GGA-PBE predicts that In4Ga2PNAs4 in C222 has a cell parameter a of 5.804 Å, a lattice parameter b of 17.42 Å, a c lattice constant of 5.803 Å, a calculated density of 5.340 g cm⁻³ and a mean nearest-neighbour distance of 2.397 Å.

In the lab, Ga (Cmce) shows a = 4.521, b = 7.662, c = 4.527 Å (293 K, on the paper's own axes). In the lab, unstrained Ga (orthorhombic, Cmce) shows a density of 5.904 g/cm³. GGA-PBEsol predicts that elemental gallium in Cmce (-2% uniaxial strain along [010]) has a cell parameter a of 4.583 Å, a lattice parameter b of 7.480 Å, a c lattice constant of 4.498 Å, a calculated density of 6.007 g cm⁻³, a mean nearest-neighbour distance of 2.479 Å and a shortest Ga–X distance (X in the first shell) of 2.479 Å.

GGA-PBE gives GaSc4Al2N7 in I4mm (+1.5% biaxial strain in the (110) plane) a cell parameter a of 3.137 Å, a c lattice constant of 30.63 Å, a calculated density of 4.425 g cm⁻³, a mean nearest-neighbour distance of 2.099 Å, a shortest N–X distance (X in the first shell) of 1.986 Å and a largest N–ligand distance in the first coordination shell of 2.413 Å.

GGA-PBE predicts that a freestanding sheet of iron trichloride has a cell parameter a of 6.202 Å, a mean nearest-neighbour distance of 2.398 Å and an out-of-plane distance between the outermost atoms of 2.732 Å.

GGA-PBEsol gives MgZnO2 in Cm (-1% uniaxial strain along [100]) a cell parameter a of 11.59 Å, a lattice parameter b of 3.282 Å, a c lattice constant of 5.615 Å, a calculated density of 4.277 g cm⁻³, a mean nearest-neighbour distance of 1.966 Å and a shortest O–X distance (X in the first shell) of 1.961 Å.

GGA-PBEsol predicts that LiSr2Ge3 in Pnnm (-1% uniaxial strain along [010]) has a cell parameter a of 11.03 Å, a lattice parameter b of 11.62 Å, a c lattice constant of 4.569 Å, a calculated density of 4.538 g cm⁻³, a mean nearest-neighbour distance of 2.766 Å and a shortest Li–X distance (X in the first shell) of 2.767 Å.

Experiment gives LiGaS2 (Pna21) a density of 2.94 g/cm³ (calculated X-ray density). GGA-PBEsol gives LiGaS2 in P21 a cell parameter a of 6.541 Å, a lattice parameter b of 6.192 Å, a c lattice constant of 8.020 Å, a calculated density of 2.879 g cm⁻³, a mean nearest-neighbour distance of 2.282 Å and a lattice parameter β (conventional cell) of 90.05 °.

r2SCAN meta-GGA gives ScPb2NbO6 in Pmm2 (-1.6% uniaxial strain along [010]) a cell parameter a of 4.021 Å, a lattice parameter b of 7.959 Å, a calculated density of 7.741 g cm⁻³, a mean nearest-neighbour distance of 2.035 Å, a largest Nb–ligand distance in the first coordination shell of 2.037 Å and an average Poisson strain of 0.750 %.

r2SCAN meta-GGA predicts that NbRhCoAg in Pmmm has a cell parameter a of 3.535 Å, a lattice parameter b of 4.019 Å, a c lattice constant of 4.049 Å, a calculated density of 10.47 g cm⁻³, a mean nearest-neighbour distance of 2.676 Å and a shortest Ag–X distance (X in the first shell) of 2.676 Å.

GGA-PBEsol gives AlGa3O6 in Cm (+1% biaxial strain in the (010) plane) a cell parameter a of 12.27 Å, a lattice parameter b of 2.991 Å, a c lattice constant of 5.834 Å, a calculated density of 5.309 g cm⁻³, a mean nearest-neighbour distance of 1.867 Å and a shortest O–X distance (X in the first shell) of 1.842 Å.

GGA-PBE gives InAlO3 in Cc a cell parameter a of 9.874 Å, a lattice parameter b of 6.128 Å, a c lattice constant of 5.445 Å, a calculated density of 4.091 g cm⁻³, a mean nearest-neighbour distance of 1.839 Å and a lattice parameter β (conventional cell) of 110.7 °.

PBE+U gives Li4Ti3Mn5O16 in Cm a cell parameter a of 10.25 Å, a lattice parameter b of 5.913 Å, a c lattice constant of 9.749 Å and a lattice parameter β (conventional cell) of 92.50 °.